Simulation summary

HSE06 run on strontium rhodium phosphide (SrRhP) [P-6m2, No. 187] finished: volume = 21 Å³/atom
r2SCAN run on magnesium hafnium fluoride (MgHfF6) [C2/m, No. 12] (remark: doubtful: the cell's symmetry or starting geometry may have kept it from a lower structure) finished: volume = 16 Å³/atom
LDA run on HfRuVSi2 [I-4m2] (remark: doubtful) finished: volume = 15 Å³/atom
HSE06 run on mercury aluminum selenide (HgAl2Se4) [P-42m, No. 111] finished: volume = 26 Å³/atom [expt.: HgAl2Se4 (I-4): volume = 24.99 Å³/atom (diffraction)]
HSE12 run on zirconium indium nitride (Zr2InN) [P63/mmc, No. 194] finished: volume = 17 Å³/atom
MACE-MPA-0 (machine-learned potential) run on scandium aluminum oxide (ScAlO3) [P21/m, No. 11], biaxially strained by -1.5% in the (100) plane finished: volume = 12 Å³/atom [expt.: unstrained ScAlO3 (Pnma): volume = 9.30 Å³/atom (293 K, diffraction)]
r2SCAN run on CsKH2Br4 [I422, No. 97] finished: volume = 32 Å³/atom
HISS run on Hf-Ag compound HfAg2 [P6/mmm, No. 191] finished: volume = 19 Å³/atom
PBEsol run on thallium indium sulfide (TlInS) [Cmcm, No. 63], biaxially strained by -2.4% in the (001) plane finished: volume = 25 Å³/atom
PBEsol+D3 run on GaAl2P2As [I-4m2], +3% uniaxial strain along [110] finished: volume = 21 Å³/atom
vdW-DF-C09 run on La-Rh compound La2Rh [R-3m, No. 166] finished: volume = 29 Å³/atom
BEEF-vdW run on BaNiPF [P4/nmm], -1.6% biaxial strain in the (001) plane finished: volume = 19 Å³/atom
r2SCAN run on GeSi8C [R3m] finished: volume = 18 Å³/atom
optB88-vdW run on Mg4IrRhGe2 [P-6m2] finished: volume = 17 Å³/atom
r²SCAN+D3(BJ) run on AuNCO [Cmcm] finished: volume = 15 Å³/atom
MACE-MPA-0 (machine-learned potential) run on Sc3Pd2Cu [P4/mmm] finished: volume = 18 Å³/atom